When MnNi2Be [P4/mmm] is calculated with r2SCAN, the largest atomic magnetic moment is 3.58 μB, the μ0M is 0.00 T, the abs(P(EF)) is 0.0 % and the energy of the lowest non-ferromagnetic order relative to the ferromagnetic state is -170.9 meV per magnetic atom. We ran r²SCAN+rVV10 on CrSbTe [P21/c] and found that its largest atomic magnetic moment is 3.17 μB, its μ0M is 0.48 T, its abs(P(EF)) is 46 % and its energy of the lowest non-ferromagnetic order relative to the ferromagnetic state is 36 meV per magnetic atom. We ran r2SCAN on Y5Co2Zn4 [P2/m] and found that its largest atomic magnetic moment is 1.20 μB, its μ0M is 0.06 T, its abs(P(EF)) is 4 % and its energy of the lowest non-ferromagnetic order relative to the ferromagnetic state is 7 meV per magnetic atom. We ran r²SCAN+U on Ba2Co3O7 [P-421m] (remark: the magnetic order is undecided) and found that its largest atomic magnetic moment is 2.89 μB and its μ0M is 0.00 T. When CeTe [Pm-3m] is calculated with PBE, the largest atomic magnetic moment is 1.39 μB, the μ0M is 0.36 T, the abs(P(EF)) is 91 % and the energy of the lowest non-ferromagnetic order relative to the ferromagnetic state is 0.0 meV per magnetic atom. As measured, CeTe (Fm-3m) has an ordered moment of 0.3 μB (for Ce). We ran r²SCAN+U on LiCo2CrO4 [C2/c] and found that its largest atomic magnetic moment is 2.60 μB, its μ0M is 1.43 T and its energy of the lowest non-ferromagnetic order relative to the ferromagnetic state is 9 meV per magnetic atom. When Au3NbTe4 [P-3m1] is calculated with r²SCAN+rVV10 (remark: the magnetic order is undecided), the largest atomic magnetic moment is 0.35 μB, the μ0M is 0.00 T, the abs(P(EF)) is 0.0 % and the energy of the lowest non-ferromagnetic order relative to the ferromagnetic state is -2 meV per magnetic atom. When Sr4MgCrO4(CO3)2 [C2] is calculated with r²SCAN+U+rVV10, the largest atomic magnetic moment is 2.87 μB, the μ0M is 0.00 T and the energy of the lowest non-ferromagnetic order relative to the ferromagnetic state is -6 meV per magnetic atom.